DFT results

compound  symmetry  case  theory  volume [Å³/atom]  measured
monoclinic Cr₇GeHfN₃₂Zn₂₃  Cm  -  DFT (r2SCAN)  11.4  -
monoclinic La₄N₄OY  C2/m  -  DFT (PBEsol)  17.0  -
monoclinic Ba₆S₂₀Sn₇  C2/c  -  r2SCAN+rVV10  27.4  volume = 27.28 Å³/atom (293 K, diffraction)
hexagonal Co₂SiTi  P6₃/mmc  -  DFT (r2SCAN)  12.4  -
monoclinic AgAlGe₂Se₄  P2₁/c  -  r2SCAN+rVV10  24.3  -
Fe3Al2B2  Cmmm  -  DFT (r2SCAN)  10.0  -
V3CP  Cmcm  -  DFT (r2SCAN)  11.2  -
cubic tin(IV) sulfate  Pa3̄  -  hybrid DFT (HSE06)  11.8  -
triclinic B₂Hf₂O₇  P1̄  -  DFT (r2SCAN)  9.1  -
monoclinic GeNbTe₄V  P2₁  -  r2SCAN+rVV10  25.8  -
triclinic HfO₂₄W₇  P1̄  -  r2SCAN+U  14.1  -
monoclinic lead pyrotantalate  C2  -  r2SCAN+rVV10  13.6  -
rhombohedral Mo₆Se₈Th  R3̄  -  DFT (r2SCAN)  20.8  -
monoclinic CsN₂₈Si₁₄Ti₂W₅  Pm  -  DFT (r2SCAN)  13.3  -
orthorhombic As₇Cu₄O₂₄Te  Pmm2  -  DFT (r2SCAN)  9.8  -
monoclinic Mo₂OS₃  Cm  -  DFT (r2SCAN)  17.9  -
monoclinic O₁₁Ta₂W₂  C2/m  -  r2SCAN+rVV10  13.8  -
tetragonal Cd₁₅Ge₈P₃₂PbSi₈  P4̄  -  r2SCANh  21.9  -
Li4Ca2Si2S3  R-3m  -  DFT (r2SCAN)  18.9  -
cubic Al₂Ga₃La₃O₁₂  Ia3̄d  -  DFT (r2SCAN)  12.3  -
cubic HfTe₈W₄  F4̄3m  -  r2SCAN+rVV10  26.2  -
orthorhombic silicon carbide  Ima2  -  hybrid DFT (HSE06)  10.4  SiC (R3m): volume = 10.33 Å³/atom (diffraction)
K23In(CN2)12  Cm  -  B3LYP  18.9  -
monoclinic Cd₇Hg₈O₁₆Pd  P2₁/m  no spin  hybrid DFT (HSE06)  16.4  -
rhombohedral Co₂Mn₃  R3̄m  -  OFR2  10.7  -
leiteite (zinc metaarsenite)  -  -  DFT (r2SCAN)  14.7  volume = 14.33 Å³/atom (diffraction)
rhombohedral dititanium carbide  R3̄m  -  DFT (r2SCAN)  13.2  -
LiBiMg7Sn3O16  P1  -  DFT (r2SCAN)  11.7  -
HfW2O8  P213  -  DFT (PBEsol)  17.5  -
Ca3Sc4O9  C2/m  -  DFT (r2SCAN)  12.1  -
Mo2Re2O13  Cmc21  -  r2SCAN+U+rVV10  12.8  -
Mg2FeTi3N6  Pmma  -  DFT (r2SCAN)  11.2  -